Simulation summary

When lead at the hafnium position in ferroelectric orthorhombic HfO2 (25% Pb) is calculated with DD-r2SCANH, the calculated widest gap near the Fermi level is 4.062 eV and the calculated gap between filled and empty levels is 4.062 eV. As measured, HfO2 (phase not stated) has a band gap of 6.0 eV (gate oxide). When Pt substituting for Cu in CuSiO3 (Pmma) (1 in 6) is calculated with hybrid DFT (HSE06) (remark: not the ground state; doubtful), the calculated widest gap near the Fermi level is 3.157 eV. When undoped CuSiO3 (dehydrated dioptase, R-3) is measured, the band gap is 3.52 eV (powder, 300 K, UV-VIS reflectance). When r-BN (R3m, #160) is calculated with hybrid DFT (HSE06), the calculated widest gap near the Fermi level is 5.404 eV and the calculated gap between filled and empty levels is 5.404 eV. In the lab, it shows an optical gap of 5.95 eV (3-layer polytype, 8 K, micro-photoluminescence). We ran EV93 on a neutral Cd-on-Sn antisite in Cd2SnSiO6 (R3) (40-atom cell) and found that its calculated widest gap near the Fermi level is 1.492 eV and its calculated gap between filled and empty levels is 0.518 eV. When a neutral vacancy on the oxygen sublattice (next to 1 Al, 1 Mn and 1 W) in Al2MnWO8 (Cmmm, #65) (48-atom cell) is calculated with rMS-RPBEl (remark: doubtful), the calculated widest gap near the Fermi level is 0.407 eV. We ran hybrid DFT (HSE06) on Pb4Sn3S2Te5 (P1, #1) and found that its calculated widest gap near the Fermi level is 0.485 eV and its calculated gap between filled and empty levels is 0.485 eV. We ran DFT (r2SCAN) on a sheet of MoO2Cl2 and found that its calculated widest gap near the Fermi level is 2.601 eV and its calculated gap between filled and empty levels is 2.601 eV. We ran DD-r2SCANH on SrCa2Te3 (P-3m1, #164) and found that its calculated widest gap near the Fermi level is 2.900 eV and its calculated gap between filled and empty levels is 2.900 eV. When KH3Cu2P2O8F2 (C2/m, #12) is calculated with r2SCANh (remark: doubtful), the calculated widest gap near the Fermi level is 2.873 eV. When nickel at the silicon position (site 1 of 2) in 4H-SiC (6.25% Ni) is calculated with r2SCAN50 (remark: doubtful), the calculated widest gap near the Fermi level is 0.633 eV. In experiments on undoped SiC (4H, P63mc), the band gap is 3.3 eV (approximate). When a neutral rubidium antisite on the potassium site in Rb2KAg3Sb2 (R-3m, #166) (32-atom cell) is calculated with hybrid DFT (HSE06), the calculated widest gap near the Fermi level is 1.833 eV and the calculated gap between filled and empty levels is 1.833 eV. When Cr2CoGaO6 (R3, #146) is calculated with hybrid DFT (HSE06), the calculated widest gap near the Fermi level is 3.373 eV, the calculated gap between filled and empty levels is 3.373 eV and the largest spin moment on one atom is 2.883 μB. When Al substituting for Ge in stannite Cu2ZnGeSe4 (I-42m) (1 in 4) is calculated with DFT (r2SCAN), the calculated widest gap near the Fermi level is 0.278 eV and the calculated gap between filled and empty levels is 0.000 eV. In the lab, undoped Cu2ZnGeSe4 (phase not stated) shows a band gap of 1.57 eV (300 K, direct, average or recommended value). We ran hybrid DFT (HSE06) on ruthenium at the tellurium position in α-TeO2 (P4_12_12, #92) (1 in 8) and found that its calculated widest gap near the Fermi level is 1.772 eV, its calculated gap between filled and empty levels is 1.772 eV and its net spin moment of the cell is 2 μB. In experiments on undoped TeO2 (α, P41212), the optical gap is 3.75 eV. We ran WC on mercury at the zinc position (site 2 of 4) in 8H-ZnS (P6_3mc, #186) (12.5% Hg) and found that its calculated widest gap near the Fermi level is 0.888 eV and its calculated gap between filled and empty levels is 0.888 eV. As measured, undoped ZnS (8H, P63mc) has a band gap of 3.83 eV. We ran DFT (r2SCAN) on Sn substituting for Al (6-fold site) in CaAl2SiO6 (Cc) (1 in 8) and found that its calculated widest gap near the Fermi level is 3.206 eV and its calculated gap between filled and empty levels is 0.355 eV. We ran DFT (r2SCAN) on a neutral I vacancy in Rb2ThCl2I4 (C2/m) (36-atom cell) and found that its calculated widest gap near the Fermi level is 3.094 eV and its calculated gap between filled and empty levels is 0.472 eV. When thallium at the tin position in RbSnCl3 (R-3, #148) (25% Tl) is calculated with hybrid DFT (HSE06), the calculated widest gap near the Fermi level is 2.195 eV, the calculated gap between filled and empty levels is 0.934 eV, the net spin moment of the cell is 1 μB and the largest spin moment on one atom is 0.358 μB. When lead at the tin position in stannite Ag2CdSnS4 (1 in 4) is calculated with DFT (r2SCAN), the calculated widest gap near the Fermi level is 0.282 eV and the calculated gap between filled and empty levels is 0.282 eV. When aluminum at the germanium position in ZrGeSiN4 (I2_12_12_1, #24) (1 in 4) is calculated with hybrid DFT (HSE06), the calculated widest gap near the Fermi level is 2.773 eV, the calculated gap between filled and empty levels is 0.451 eV, the net spin moment of the cell is 1 μB and the largest spin moment on one atom is 0.301 μB. When cadmium at the magnesium position in MgBeSi2P4 (I-4, #82) (1 in 4) is calculated with evGW@r2SCAN, the calculated widest gap near the Fermi level is 2.071 eV and the calculated gap between filled and empty levels is 2.071 eV. We ran DFT-PBEsol on a neutral vacancy on the sulfur sublattice (site 1 of 6) in CdHg3Zn2S6 (P3m1, #156) (36-atom cell) and found that its calculated widest gap near the Fermi level is 0.419 eV and its calculated gap between filled and empty levels is 0.419 eV. When KCdCl3 (Imma) is calculated with HSEsol, the calculated widest gap near the Fermi level is 3.538 eV and the calculated gap between filled and empty levels is 3.538 eV. When Ga2SeS (R-3m, #166) is calculated with RS-DDH, the calculated widest gap near the Fermi level is 2.029 eV and the calculated gap between filled and empty levels is 2.029 eV.